Simulation summary

Calculations on rhombohedral NiCu$_2$Al$_2$ (space group R3m) with LAK yield a density of states within about 0.2 eV of the Fermi level of 0.446 states/eV per atom.

With MACE-MPA-0+D3(BJ) (machine-learned potential), we obtain for rhombohedral Sb$_4$S$_3$Te$_3$ (space group R3m) a lowest optical phonon at the zone centre (negative if imaginary) of 24.93 cm⁻¹.

With MACE-MPA-0 (machine-learned potential), we obtain for orthorhombic Ba$_4$SrZr$_5$O$_{15}$ (space group Cmmm) a volume of 15.3 Å³ per atom.

Calculations on TiMoSi2 (space group Pmm2) with MACE-MPA-0 (machine-learned potential) (remark: doubtful: it relaxed to a cell whose proportions differ from the given one's by over 8%) yield an energy of formation of -0.35 eV per atom.

Calculations on orthorhombic nickel monoboride (space group Pnma) with LDA (VWN) yield a density of states within about 0.2 eV of the Fermi level of 0.396 states/eV per atom.

With DFT (PBE), we obtain for a nanosheet of W$_2$NbS$_3$Se$_3$ a mean distance to the nearest neighbour of 2.464 Å, a height between the outermost atoms of 3.493 Å, a lattice constant a of 3.317 Å, a lattice constant b of 17.20 Å and a mean distance from the Nb site to its 6 nearest neighbours of 2.529 Å.

With AM05, we obtain for cubic titanium arsenide (space group Fm$\bar{3}$m) an elastic constant C44 of 40.41 GPa, a Poisson's ratio (Hill average) of 0.275, a longitudinal speed of sound in a polycrystal of 5.986 km/s, a transverse speed of sound in a polycrystal of 3.336 km/s and an elastic Debye temperature of 432.2 K.

Calculations on rhombohedral Pb$_2$ZrSnO$_6$ (space group R3m) (at 7.5 GPa) with DFT-LDA yield a volume of 13.2 Å³ per atom.

With GFN1-xTB (tight binding), we obtain for rhombohedral MgTi$_4$O$_8$ (space group R$\bar{3}$m) a density of states within about 0.4 eV of the Fermi level of 0.723 states/eV per atom.

Calculations on trigonal CdZn$_3$S$_3$Te (space group P3m1) with DFT (PBEsol) yield a bulk modulus of 64 GPa.

With DFT (PBE), we obtain for tetragonal V$_3$Mn$_3$Ga$_2$N$_2$ (space group P$\bar{4}$m2) (ε$_{biax}$ = -1.5% in the (110) plane, all other strains zero) a density of states within about 0.2 eV of the Fermi level of 0.828 states/eV per atom, a spin polarisation near the Fermi level of -0.01 %, a largest spin moment on one atom of 1.675 μB, an energy relative to the unstrained cell of 7.290 meV/atom and a mean in-plane stress, positive in tension of -7.108 GPa.

With DFT (PBE), we obtain for monoclinic HZO (space group C2/m) a theoretical smallest direct gap of 4.818 eV.

Calculations on NiAs-type magnesium telluride (space group P6$_3$/mmc) (ε$_{biax}$ = +1% in the (10$\bar{1}$0) plane) with BLYP yield a mean electron mass of 0.27 electron masses.

Calculations on L10 iron palladium (space group P4/mmm) (at 1.5 GPa) with DFT (r2SCAN) yield a density of states within about 0.2 eV of the Fermi level of 0.610 states/eV per atom, a mean Fermi velocity of 5.106 10⁵ m/s, a spin polarisation near the Fermi level of -59.54 % and a largest spin moment on one atom of 3.264 μB. In experiments on FePd (P4/mmm) at ambient pressure, the ordered moment is 3.01 μB (for Fe, extrapolated from room temperature to 0 K, by neutron diffraction).

Calculations on trigonal Ga$_3$AsSb$_2$ (space group P3m1) with rVV10 (remark: doubtful) yield a density of states within about 0.2 eV of the Fermi level of 0.045 states/eV per atom.

With optB88-vdW, we obtain for LuFe2O4 (space group R-3m) (no spin) a density of states within about 0.2 eV of the Fermi level of 0.899 states/eV per atom.